Computed values

crystal & space group & case & theory & remark & result & experiment \\
\hline
IrLiSe₂ & R3̄m, rhombohedral & +1.5% biaxial strain in the (11-20) plane & GGA-PBEsol & doubtful & ε(0) 68.7 & - \\
CaAl2O4 & P21/m & +1.6% biaxial strain in the (001) plane, other dimensions held & DSH & - & theoretical Eg 8.60 eV & - \\
BiNbO₆Sr₂ & R3̄, rhombohedral & - & GGA-PBEsol & - & hole effective mass (harmonic mean over directions) 0.436 m_0; G_Hill 37.19 GPa; Young's modulus (Voigt–Reuss–Hill average) 101.8 GPa; elastic stiffness constant C11 228.5 GPa; elastic stiffness constant C12 117.6 GPa & - \\
BeMgSi2P4 & I-4 & - & PET-MAD-S 1.6 (machine-learned potential) & - & elastic stiffness constant C44 62.41 GPa; polycrystalline Poisson's ratio ν (Hill average) 0.259; longitudinal wave velocity of the polycrystalline aggregate 7.881 km/s; transverse elastic wave velocity in the polycrystal 4.495 km/s; θD from the mean sound velocity 558.6 K & - \\
BN & P-6m2 & +1.5% uniaxial strain along [0001] & vdW-DF-cx & - & volume per atom 8.7 Å³ per atom & unstrained BN (F-43m): volume = 5.91 Å³/atom (diffraction) \\
YGaSe3 & P3m1 & - & r2SCAN+D3(BJ) & - & electron effective mass m* 0.16 m_0 & - \\
CuRhYZn & F4̄3m, cubic & - & SevenNet-0 (machine-learned potential) & - & volume per atom 16.9 Å³ per atom & - \\
FeNi₄ & Immm, orthorhombic & - & HSE & - & theoretical Eg 0.00 eV & - \\
BeHg3TeS3 & R3m & - & optB88-vdW & doubtful: the gap is so narrow that the bands may be inverted & hole effective mass (harmonic mean over directions) 0.868 m_0 & - \\
GaPtZn₂ & P4/mmm, tetragonal & - & r2SCAN+SOC & - & E_form -0.33 eV/atom & - \\
AgPdSi₂Sr & I4̄m2, tetragonal & - & GGA-PBEsol & - & N(E) within ~0.2 eV of EF 0.434 states/eV per atom; G_Hill 47.24 GPa; Young's modulus (Voigt–Reuss–Hill average) 122.1 GPa; elastic stiffness constant C11 159.6 GPa; elastic stiffness constant C12 47.64 GPa; elastic stiffness constant C13 77.79 GPa & - \\
half-Heusler CuMgBi & F-43m & at 3 GPa & r²SCAN & - & length of lattice vector a 6.270 Å; D_calc 7.997 g/cc; average distance from each atom to its closest neighbor 2.715 Å; ⟨dNN⟩ (Mg site, 4-fold coordination) 2.715 Å & CuMgBi (cubic fluorite-like, F-43m) at ambient pressure: a = 6.256 Å \\
Cd2Zn3S2Se3 & Imm2 & -0.75% uniaxial strain along [010] & GGA-PBEsol & without LO-TO splitting & maximum zone-center phonon frequency (no LO-TO splitting) 299 cm-1 & - \\
Cu₂Se₃SnTeZn & Cm, monoclinic & -1.2% biaxial strain in the (001) plane & r²SCAN & - & frequency of the lowest Γ-point optical mode (negative values denote imaginary frequencies) 56.10 cm-1 & - \\
AgAlF₆K & C2, monoclinic & - & SOGGA & - & E_form -2.52 eV/atom & - \\
B₂Co₂Nb & I4/mmm, tetragonal & - & PET-OMat-S (machine-learned potential) & - & volume per atom 9.7 Å³ per atom & - \\
AlGe & Cm, monoclinic & - & GGA-PBEsol & - & volume per atom 20.7 Å³ per atom & - \\
CuNb₃Rh₂ & C2/m, monoclinic & - & GGA-PBEsol & - & volume per atom 15.1 Å³ per atom & - \\
AlAuCdTe₃ & Cm, monoclinic & - & HSE & doubtful & hole effective mass (harmonic mean over directions) 0.183 m_0 & - \\
Bi₄Br₂ClIS₄ & Fmm2, orthorhombic & - & SevenNet-l3i5+D3(BJ) (machine-learned potential) & doubtful: it relaxed to a cell whose proportions differ from the given one's by over 8% & E_form -0.68 eV/atom & - \\
Al₄RhW₃ & Cmmm, orthorhombic & - & SCAN & doubtful: it includes the strain energy of another functional's geometry & E_form -0.23 eV/atom & - \\
AlAu₂Pt & I4/mcm, tetragonal & - & MACE-MPA-0 (machine-learned potential) & - & volume per atom 16.4 Å³ per atom & - \\
NbTiN & P31m & on the lattice of NbVN & GGA-PBEsol & - & N(E) within ~0.2 eV of EF 0.446 states/eV per atom & - \\
Au₂Cd₂MgY & P3̄m1, trigonal & +1.5% biaxial strain in the (0001) plane & HSE & - & N(E) within ~0.2 eV of EF 0.401 states/eV per atom; strain-induced change in total energy 5.790 meV/atom; mean biaxial stress (tension positive) 2.817 GPa & - \\
BrClGe & C2/m, monoclinic & at 1 GPa & RS-DDH & - & theoretical minimum direct energy gap 3.679 eV & - \\
GeMnZn & P4/nmm, tetragonal & - & r²SCAN & not the ground state & length of lattice vector a 3.981 Å; unit-cell parameter c 5.958 Å; D_calc 6.786 g/cc; average distance from each atom to its closest neighbor 2.512 Å & - \\
As₂Ga₅N₂Sb & R3m, rhombohedral & - & HSE & doubtful: it includes the strain energy of another functional's geometry & E_form -0.02 eV/atom & - \\
AlGaIn₂Se₆ & P1, triclinic & - & GGA-PBEsol & - & bulk modulus B0 29 GPa & - \\
As₂Ga₄NP & P4̄m2, tetragonal & - & PBE0-1/3 & - & theoretical Eg 1.92 eV & - \\
NiS₄Zr₂ & Cm, monoclinic & - & TPSSh & - & volume per atom 19.2 Å³ per atom & - \\
La₆LuO₂Sc & Fm3̄m, cubic & +1% biaxial strain in the (001) plane, other dimensions held & HSE & - & theoretical Eg 0.00 eV & - \\
Cs₂Pd₂PtSe₄ & Fmmm, orthorhombic & -0.75% biaxial strain in the (010) plane & GGA-PBEsol & without LO-TO splitting & maximum zone-center phonon frequency (no LO-TO splitting) 251 cm-1 & - \\